Compound, Symmetry, System, Theory, Remark, Result, observed
Ca2CuO3, "Immm, orthorhombic", -, GGA-PBEsol, -, volume 12 Å³ per atom, volume 12.56 Å³/atom (diffraction)
GaNbF8, "Cmmm, orthorhombic", -, GW (G₀W₀@HSE06), -, calculated smallest direct gap 8.174 eV, -
titanite-type CaSi2O5, C2/c, -, r²SCAN, -, volume 10 Å³ per atom, volume 10.00 Å³/atom (diffraction)
C12H12Br4CuN2, P-1, -, MVS, "doubtful: a missing or small moment may come from starting with too little spin, or none", density of states within about 0.4 eV of the Fermi level 0.083 states/eV per atom, -
AuSn4InSb4, "P2, monoclinic", at 3 GPa, MGGAC, -, density of states within about 0.2 eV of the Fermi level 0.447 states/eV per atom, -
Rb3NaAu2Bi2, "Pm, monoclinic", -, LDA, -, calculated smallest direct gap 0.662 eV, -
BaAlCuS3, Cmcm, -, EV93, doubtful, hole mass (harmonic mean over directions) 1.137 m_e, -
CoNi4, Immm, on the lattice of RuNi4, r²SCAN, -, density of states within about 0.2 eV of the Fermi level 1.135 states/eV per atom; spin polarisation near the Fermi level -73.89 %; largest spin moment on one atom 2.005 μB, -
Hf2Mn4Al3, "P-3m1, trigonal", on the lattice of Ti2Mn4Al3, GGA-PBEsol, -, calculated band gap 0.0 eV, -
Zr6GaSi, P-6m2, -, GGA-PBEsol, -, energy of formation -0.4 eV per atom, -
Pb5GeO8, "P-1, triclinic", -2% biaxial strain in the (001) plane, HSE06, -, calculated smallest direct gap 3.539 eV, -
SrMnIn3, "Pm-3m, cubic", -, HSE06, -, largest spin moment on one atom 3.693 μB, -
Nb4Rh4As3P, "Pm, monoclinic", -, r²SCAN, -, lattice constant a 6.445 Å; lattice constant b 3.836 Å; lattice constant c 7.343 Å; density 9.505 g/cm³; mean distance to the nearest neighbour 2.468 Å; β of the conventional cell 90.03 °, -
CdHgSSe, "P2221, orthorhombic", -, LDA, -, energy relative to the Pmm2 order 0.119 meV/atom, -
Ag2SnSiTe4, "P1, triclinic", -, PBEsol+D3, doubtful: the gap is so narrow that the bands may be crossed or inverted, calculated band gap 0.1 eV, -
C34H54Se2, "P-1, triclinic", -, LDA, doubtful: it includes the strain energy of another functional's geometry, energy of formation -0.2 eV per atom, -
NiIr2Ge2, P4/mbm, at 5 GPa, GAM, -, density of states within about 0.2 eV of the Fermi level 0.549 states/eV per atom, -
La4Y2Ge3Se3, Cm, -, HSE06, -, calculated band gap 0.0 eV, -
ZrNb2Mn, P4/mmm, -, vdW-DF2, -, lowest optical phonon at the zone centre (negative if imaginary) 100.2 cm⁻¹, -
MnTi2Se4, "C2/m, monoclinic", spins up-up-down, WC, -, net moment 0.2 μB per atom, -
Nb7Cu, "I4/mmm, tetragonal", +5.4% shear strain between [001] and [100], PET-OMAD-S (machine-learned potential), -, energy relative to the unstrained cell 4.230 meV/atom; shear stress 1.583 GPa, -
Hf2Zr2N3, "R3m, rhombohedral", +0.8% uniaxial strain along [0001], r²SCAN, -, "density of states within about 0.2 eV of the Fermi level 0.631 states/eV per atom; energy relative to the unstrained cell 0.881 meV/atom; uniaxial stress, positive in tension 2.673 GPa", -
ordered Zr0.5Ti0.5N, "C2/m, monoclinic", -4.5% uniaxial strain along [100], GGA-PBEsol, -, volume 10 Å³ per atom, -
C4H8N2O2Te, "P-1, triclinic", -, r2SCAN+D4, -, mean electron mass 3.01 electron masses, -
Ti2N2Se, P63/mmc, on the lattice of Hf2N2Se, r²SCAN, -, density of states within about 0.2 eV of the Fermi level 0.166 states/eV per atom; shear modulus (Hill average) 31.73 GPa; Young's modulus (Hill average) 82.39 GPa; elastic constant C11 127.9 GPa; elastic constant C12 58.94 GPa; elastic constant C13 34.63 GPa, -
Sn3SeTe2, "C2/c, monoclinic", -, r²SCAN, -, energy of formation -0.3 eV per atom, -
ZnP2, "R3m, rhombohedral", "+1% biaxial strain in the (11-20) plane, other dimensions held", r²SCAN, -, "density of states within about 0.2 eV of the Fermi level 0.312 states/eV per atom; mean Fermi velocity 9.585 10⁵ m/s; energy relative to the unstrained cell 1.751 meV/atom; mean in-plane stress, positive in tension 1.851 GPa", -
GaAl4N2P3, "R3m, rhombohedral", -, PET-OMat-S (machine-learned potential), -, shear modulus (Hill average) 48.15 GPa; Young's modulus (Hill average) 123.9 GPa; elastic constant C11 151.3 GPa; elastic constant C12 58.77 GPa; elastic constant C13 58.01 GPa; elastic constant C33 231.6 GPa, -
SrCaS2O8, "R-3, rhombohedral", +1.6% uniaxial strain along [0001], HSE06, -, volume 13 Å³ per atom, -
CdMoF6, "R-3, rhombohedral", -0.8% biaxial strain in the (0001) plane, r2SCAN+rVV10, -, volume 14 Å³ per atom, -
Sn3S3Se2Te, "P3m1, trigonal", +1.6% biaxial strain in the (0001) plane, PBEsol+D3(BJ), -, calculated band gap 0.0 eV, -
Ti2Co2In, "P4/mbm, tetragonal", -, MACE-MPA-0 (machine-learned potential), -, shear modulus (Hill average) 45.57 GPa; Young's modulus (Hill average) 122.3 GPa; elastic constant C11 186.0 GPa; elastic constant C12 122.1 GPa; elastic constant C13 87.90 GPa; elastic constant C33 197.2 GPa, -